DFT results

## ZrSSe (P-3m1), sheet, 1 layer
PBE+D3(BJ) results
ionisation energy: 5.80 eV

## (0001) ilmenite zinc tin trioxide surface, 14.3 Å film
DFT-PBE results
ionisation energy: 6.89 eV

## Cs2SnI6 (Fm-3m), (111) surface, 20.9 Å film
AM05 results
ionisation energy: 5.41 eV
experimental value: Cs2SnI6 (Fm-3m): ionisation energy = 5.92 eV (approximate value, X-ray photoelectron spectroscopy)

## (11-20) PbMgSe2 surface (No. 166), 4.1 Å film
WC results
ionisation energy: 5.30 eV

## altaite (lead monotelluride), (001)-oriented surface, 12.9 Å film
DFT-PBEsol results
ionisation energy: 4.57 eV
experimental value: PbTe (Fm-3m): ionisation energy = 5 eV (photoemission threshold)

## (11-20) Y2SSe2 surface (No. 187), 8.8 Å film
HSE06@PBE results
ionisation energy: 4.63 eV

## (110) ScAlN2 surface (No. 123), 6.5 Å film
rev-vdW-DF2 results
ionisation energy: 3.88 eV

## Sn2S3Se, two-dimensional crystal
r2SCAN+D3(BJ)-ATM results
ionisation energy: 6.54 eV

## orthorhombic diantimony trisulfide, two-dimensional crystal, 2 layers
HSE06@PBE results
ionisation energy: 5.84 eV

## HfZr2Se6 (No. 148), two-dimensional crystal, 1 layer
DFT (LDA) results
ionisation energy: 5.82 eV

## TiS (titanium monosulphide) (No. 187), (11-20)-oriented surface, 6.5 Å film
DFT-PBE results
ionisation energy: 3.81 eV

## (110) chalcopyrite cadmium tin diarsenide surface (No. 122), 4.3 Å film
DFT-PBEsol results
ionisation energy: 5.28 eV

## (010) γ-caesium lead bromide surface, 4.7 Å film
PBEsol+D3 results
ionisation energy: 6.32 eV
experimental value: CsPbBr3 (orthorhombic perovskite, Pnma): ionisation energy = 5.3 eV (polycrystalline film, measured in air, photoelectron spectroscopy in air)

## BiSbSeTe2 (No. 160), two-dimensional crystal, 3 layers
HSE06@PBE results
remark: doubtful
ionisation energy: 5.03 eV

## (11-20) alpha-aluminum trihydride surface, 11.0 Å film
DFT-r2SCAN results
ionisation energy: 6.91 eV

## GeSi3 (Imm2), (010) surface, 12.8 Å film, hydrogen-capped
DFT-PBEsol results
ionisation energy: 4.40 eV

## SrSO3 (strontium sulphite) (No. 11), (010)-oriented surface, 13.1 Å film
DFT-PBEsol results
ionisation energy: 5.85 eV

## (010) SnGeTe2 surface (No. 8), 8.5 Å film
PW91 results
ionisation energy: 4.48 eV

## (11-20) MgInAlO4 surface (No. 160), 8.3 Å film
optB86b-vdW results
ionisation energy: 5.90 eV

## Bi4S3Te3 (C2/m), sheet, 2 layers
r2SCAN+D4 results
ionisation energy: 5.55 eV

## Bi2Sb2Se3STe2 (No. 6), two-dimensional crystal, 2 layers
PBE+D3 results
remark: doubtful
ionisation energy: 5.27 eV

## sphalerite (zinc monosulfide), (110)-oriented surface, 15.1 Å film
PBE0@PBE results
ionisation energy: 7.26 eV
experimental value: ionisation energy = 7.5 eV ((110) face, photoemission)

## (010) β-pentalithium aluminate surface, 6.4 Å film
DFT-r2SCAN results
ionisation energy: 5.00 eV

## (0001) alpha-quartz silicon(IV) oxide surface, 5.5 Å film
PBE0@PBE results
ionisation energy: 10.02 eV
experimental value: SiO2 (amorphous): ionisation energy = 9.4 eV

## In5GaP6 (P31m), (10-10) surface, 18.7 Å film
HSE06@PBE results
ionisation energy: 5.51 eV

## (100) In3PAsSb surface (No. 44), 8.6 Å film
AM05 results
ionisation energy: 4.60 eV

## (11-20) MgZn4S5 surface (No. 160), 3.9 Å film
LDA+U results
ionisation energy: 6.73 eV

## (110) cubic indium monophosphide surface (No. 216), 6.3 Å film
DFT-PBE results
ionisation energy: 5.22 eV
experimental value: ionisation energy = 5.69 eV ((110) face, photothreshold)

## (010) GaAl2P2As surface (No. 44), 11.7 Å film
HSE06@PBE results
ionisation energy: 5.74 eV

## In2GaP3 (Imm2), (100) surface, 4.0 Å film
DFT (LDA) results
ionisation energy: 5.57 eV

## (100) Hg4ZnTe5 surface (No. 44), 6.7 Å film
DFT (LDA) results
ionisation energy: 5.09 eV

## MgZn3O4 (P3m1), (11-20) surface, 6.4 Å film
HSE06@PBE results
ionisation energy: 7.30 eV